First-principles data

Q: What does rVV10 give for In₂Sb₂S₃Se₃ in No. 160 (-2% biaxial strain in the (0001) plane)?
A: The calculated minimum direct band gap is 0.907 eV.

Experimentally, unstrained MgTe (F-43m) has a band gap of 3.5 eV (quoted in the Experimental column of Table 1).
Q: What does DSH give for magnesium telluride in No. 166 (+2% uniaxial strain along [11-20], other dimensions held)?
A: The calculated minimum direct band gap is 3.576 eV.

Q: What does HSE give for AlSn₃C₃N in No. 6?
A: The calculated minimum direct band gap is 1.828 eV.

Task: estimate the r²SCANh result for Ba₂Sr₂Ti₂Te₇Se in No. 1 (at 4 GPa).
Answer: calculated minimum direct band gap 1.398 eV